Calculated properties

PbSi4C5 [R3m], uniaxial strain ε = +1% along [0001] | PBE+D3 | mean atomic volume: 12 Å³/atom
KSnF3 [Pm-3m] | r2SCAN | mean atomic volume: 20 Å³/atom; vs experimental value: KSnF3 (P-1): volume = 19.00 Å³/atom (293 K, diffraction)
Ga3N2As [P3m1] | PBE | mean atomic volume: 16 Å³/atom
WMo2 [Fmmm], -1% uniaxial strain along [001] | PET-OMat-S (machine-learned potential) | mean atomic volume: 16 Å³/atom